U2RuC2 [I4/mmm, no. 139] by r2SCAN => net magnetic moment 0.00 μB per atom
Ca2Cu2Sn3 [Cmcm] by r2SCAN => net magnetic moment 0.00 μB per atom
La2(HPO3)3 [Pnma] by r2SCAN => net magnetic moment 0.00 μB per atom
Ta3S4 [P-3m1] by r2SCAN => net magnetic moment 0.00 μB per atom
Cd3(BO3)(PO4) [Pna21, no. 33] by r2SCAN => net magnetic moment 0.00 μB per atom
TiSnF6 [Fm-3m, no. 225] by PBE0 => net magnetic moment 0.00 μB per atom
Sr3TiO5 [I4/mcm] by r2SCAN => net magnetic moment 0.00 μB per atom
Ta16GeC8As7 [P-6m2, no. 187] by r2SCAN => net magnetic moment 0.00 μB per atom
AgCuHgGeTe4 [I-4, no. 82] by r2SCAN => net magnetic moment 0.00 μB per atom
AuRhTe4 [C2/m, no. 12] by r2SCAN+rVV10 => net magnetic moment 0.00 μB per atom
TlBiSe2 [R-3m, no. 166] by r2SCAN+rVV10 => net magnetic moment 0.00 μB per atom
LaIn4 [Cmmm, no. 65] by r2SCAN+rVV10 => net magnetic moment 0.00 μB per atom
Zr4Mo7TeO32 [P1, no. 1] by r2SCANh => net magnetic moment 0.00 μB per atom
Be15SnSe8S8 [Fmm2, no. 42] by r2SCANh => net magnetic moment 0.00 μB per atom
SmCo9Si4 [I4/mcm, no. 140] by r2SCAN (remark: 4f moments left out) => net magnetic moment 0.72 μB per atom [measured: saturation moment per atom = 0.1085 μB (2 K, magnetisation at 6 T)]
AgPb15Zr16O48 [R3, no. 146] by r2SCAN => net magnetic moment 0.00 μB per atom
Mg17Al11Si [Cm] by r2SCAN => net magnetic moment 0.00 μB per atom
NaEu2Zn [P4/mmm, no. 123] by r2SCAN+rVV10 => net magnetic moment 0.00 μB per atom
MnPd12Cu6 [R-3, no. 148] by r2SCAN => net magnetic moment 0.00 μB per atom
Ba2CdB6O12 [R-3, no. 148] by r2SCAN => net magnetic moment 0.00 μB per atom
MnCr2O4 [Fd-3m] by r2SCAN (remark: the magnetic order is undecided) => net magnetic moment 0.29 μB per atom [measured: saturation moment per atom = 0.166 μB (spinel, 0 K)]
Bi3AsTe6 [R3m] by HSE06 => net magnetic moment 0.00 μB per atom
BaSiF6 [R-3m, no. 166] by r2SCAN+U => net magnetic moment 0.00 μB per atom
Zr3Si2 [P4/mbm, no. 127] by PBEsol => net magnetic moment 0.00 μB per atom